At the SevenNet-0 (machine-learned potential) level, VW₂Si₆ [Fmmm] (remark: without LO-TO splitting) shows an ω_max(Γ) of 372 cm^-1.
According to GGA-PBEsol, a neutral zinc monovacancy (V_Zn) in ordered Cd₀.₅Zn₀.₅Te [P3m1] (36-atom supercell, referenced to the pure elements) has a formation enthalpy of 2.1 eV.
According to GGA-PBE, the (001) Au surface (10.4 Å thick film) has an E_surf of 0.9 J/m². In experiments on Au (Fm-3m), the mean surface energy is 1.41 J/m² (near melting point).
At the PW91 level, a film, in (110) orientation, of TaC (~10 Å thick, outermost Ta replaced by V) shows a near-Fermi-level density of states (DOS, window half-width ≈ 0.2 eV) of 0.450 states/eV per atom.
At the GFN1-xTB (tight binding) level, ZrSSe [P6₃mc] (remark: doubtful: it relaxed to a cell whose proportions differ from the given one's by over 8%) shows a near-Fermi-level density of states (DOS, window half-width ≈ 0.4 eV) of 0.584 states/eV per atom.
According to DFT-LDA, a sheet of TlIn2I3 has an enthalpy of formation of -0.7 eV per atom.
According to DFT-LDA, Hf₅WMo₂N₈ [Pm] has a near-Fermi-level density of states (DOS, window half-width ≈ 0.4 eV) of 0.293 states/eV per atom and an E_mix (ref. W₃MoN₄ and Hf₃MoN₄, both Pmn21) of -76.17 meV/atom.
At the GGA-PBEsol level, a neutral tungsten monovacancy (V_W) in TaW₂Si₆ [C2/m] (27-atom supercell, referenced to the pure elements) shows a formation enthalpy of 3.7 eV.
According to AM05, the (010) surface of Pd2Pt4Ge3 [Amm2] (5.8 Å film) has an E_vac − EF of 4.9 eV.
According to optB88-vdW, the (100) surface of AgCu2Al3 [C2] (6.8 Å film) (remark: doubtful: it includes the strain energy of another functional's geometry) has an E_surf of 0.7 J/m².
At the r²SCAN level, the (0001) surface of Co3Ru [P63/mmc] (4.0 Å film) shows a near-Fermi-level density of states (DOS, window half-width ≈ 0.2 eV) of 0.932 states/eV per atom, a spin polarization P close to the Fermi level of -16.26 % and a maximum local spin moment of 1.914 Bohr magnetons.
At the rev-vdW-DF2 level, a sheet of Sn2BiSb3Te8 [Cm] (2 layers) shows an average distance from each atom to its closest neighbor of 3.073 Å, a geometric thickness (center to center of the outermost atoms) of 25.09 Å and an average interlayer spacing of 13.91 Å.
According to DFT-LDA, the (110) zinc blende Sn₀.₅Ge₀.₅ surface (11.0 Å film with H-terminated surfaces) has a VBM depth below vacuum of 4.6 eV.
According to GGA-PBEsol, the (010) Li₂AgCl₃ surface [Immm] (5.2 Å thick film) has a calculated Eg of 3.1 eV.
According to PBE+D3(BJ), W₂Re₂S₄Te₃Se [Pm] has a cell volume per atom of 20 Å3/atom.
According to GGA-PBE, Au₄N₃Br₃ [C2] has a ρ_calc of 8.312 g/cm^3, an average distance from each atom to its closest neighbor of 2.186 Å, a cell parameter a of 11.66 Å, a b of 5.530 Å, a unit cell dimension c of 8.212 Å and a β angle of the conventional unit cell of 126.2 °.
According to revPBE, rutile MoO2 [P42/mnm] has a near-Fermi-level density of states (DOS, window half-width ≈ 0.2 eV) of 0.297 states/eV per atom.
At the PBE+D2 level, a nanosheet of Sb₂Se₃ [Pnma] (layer count 2) shows a VBM depth below vacuum of 5.0 eV. In the lab, Sb2Se3 (orthorhombic, Pbnm setting, Pnma) shows an ionisation energy of 5.13 eV ((100) face, XPS valence band edge and secondary electron cut-off).
According to DFT-LDA, a nanosheet of Tl₃As₅O₉ [P31m] (layer count 1) (remark: doubtful) has an EA of 5.4 eV.
According to PBE+D3(BJ), a nanosheet of NbOBrI [C2] (layer count 2) has an EA of 4.5 eV.
According to PBE+D3(BJ), In substituting for Nb in NbW3Te8 [Pm] (1 in 4) has a near-Fermi-level density of states (DOS, window half-width ≈ 0.4 eV) of 0.368 states/eV per atom.
At the PBE+D3(BJ) level, the (110) BaMg₂Tl surface [Fm3̄m] (10.8 Å thick film) (remark: doubtful: it includes the strain energy of another functional's geometry) shows an E_surf of 0.4 J/m².
According to GGA-PBEsol, CsO₂ [I4/mmm] (-2% biaxial strain in the (001) plane) has a near-Fermi-level density of states (DOS, window half-width ≈ 0.4 eV) of 1.420 states/eV per atom.
According to PBE+D3(BJ), Cl substituting for Se (6-fold site) in a sheet of LiSbSe2 (1 in 16) (remark: doubtful) has an E_vac − EF of 4.5 eV.